Simulation summary

r²SCAN run on Mn₂GaB₆ [R-3m] finished: density ρ = 5.140 g/cm³, average distance from each atom to its closest neighbor = 1.959 angstrom, lattice parameter a = 5.212 angstrom, c = 10.07 angstrom, average of the 12 shortest interatomic distances from the Mn site = 2.415 angstrom
r²SCAN run on orthorhombic indium orthovanadate finished: lattice parameter a = 5.745 angstrom, lattice parameter b = 8.523 angstrom, c = 6.645 angstrom, density ρ = 4.691 g/cm³, average distance from each atom to its closest neighbor = 1.776 angstrom, minimum first-shell coordination distance d_min of O = 1.659 angstrom [observed: a = 5.758, b = 8.53, c = 6.587 Å (powder X-ray diffraction, on the paper's own axes); InVO4 (phase not stated): density 4.61 g/cm³ (crystalline phase)]
GGA-PBEsol run on TaTi₅Rh₂ [P-4m2] finished: atomic volume = 15 Å³ per atom
HSE06 run on Ba₂Sr₃Pd [Immm] finished: ΔHf = -0.3 eV/atom
SevenNet-0 (machine-learned potential) run on Hf₃TaN [Pm-3m] finished: modulus of rigidity (Hill average) = 47.58 GPa, Hill-averaged Young's modulus = 129.0 GPa, elastic stiffness constant C11 = 249.1 GPa, elastic stiffness constant C12 = 98.79 GPa, elastic stiffness constant C44 = 34.74 GPa, Poisson's ratio (Hill) = 0.356
r2SCAN+D3(BJ)-ATM run on NaLi5H4At2 [C222] finished: ΔHf = -0.7 eV/atom
HSE06 run on Cu₂AlBS₄ [I-4] finished: computed bandgap = 3.0 eV
r²SCAN run on RbKO [F-43m] finished: atomic volume = 24 Å³ per atom